First-principles data

PBE gives KBa3Ru2O9 (space group P63/mmc) a cell volume per atom of 17.0 Å³ per atom.

optB88-vdW gives ordered Hf0.5Ti0.5S2 (space group P-3m1) ((0001) biaxial strain, ε = +2%) a cell volume per atom of 21.5 Å³ per atom.

PET-OMat-S (machine-learned potential) gives collapsed tetragonal Ca122 ((110) biaxial strain, ε = -0.8%) a cell volume per atom of 16.4 Å³ per atom.

SevenNet-l3i5 (machine-learned potential) gives ordered Hf0.75Zr0.25N (space group R-3m) a cell volume per atom of 11.8 Å³ per atom.

PBEsol gives HfZrO4 (space group Pmmn) (+2% uniaxial strain along [010]) a cell volume per atom of 11.1 Å³ per atom.

PET-OMat-S (machine-learned potential) predicts that LaBiAl2O6 (space group P42/mcm) ((001) biaxial strain, ε = -3%) has a cell volume per atom of 10.7 Å³ per atom.

revPBE predicts that NbTiCN (space group R3m) has a cell volume per atom of 10.7 Å³ per atom.

optB88-vdW predicts that PX-phase lead titanate (uniaxial strain ε = +2% along [110]) has a cell volume per atom of 15.3 Å³ per atom. As measured, unstrained PbTiO3 (I4/m) has a volume of 14.65 Å³/atom (293 K, diffraction).

r2SCAN gives PbGeSi2O8 (space group C2/m) a cell volume per atom of 9.6 Å³ per atom.

SevenNet-0 (machine-learned potential) gives NbAsP (space group Cm) (uniaxial strain ε = -1.5% along [010]) a cell volume per atom of 17.5 Å³ per atom.

GFN1-xTB (tight binding) predicts that ordered Ga0.75Al0.25N (space group P-43m) ((110) biaxial strain, ε = +2%) has a cell volume per atom of 13.1 Å³ per atom.

GFN1-xTB (tight binding) gives InB5As6 (space group Cm) a cell volume per atom of 14.9 Å³ per atom.

PBEsol gives KNaCr2Se4 (space group C2/m) (ferromagnetic configuration) a cell volume per atom of 21.4 Å³ per atom.

MACE-MPA-0 (machine-learned potential) gives TaNbV2O10 (space group Pm) (uniaxial strain ε = -2% along [010]) a cell volume per atom of 13.5 Å³ per atom.

PBE predicts that LaCr9Si4 (space group I4/mcm) has a cell volume per atom of 13.7 Å³ per atom.

PET-MAD-S 1.6 (machine-learned potential) predicts that Pd3In3Sn2 (space group R3m) (under 2 GPa pressure) has a cell volume per atom of 21.0 Å³ per atom.